C6H8Cl4N4Pd (P21/c): calculated and measured properties

### Volume
| source | value | notes |
|---|---|---|
| r2SCAN+rVV10 | 11.83 Å³/atom | calculated |
| experiment | 12.05 Å³/atom | 293 K, diffraction |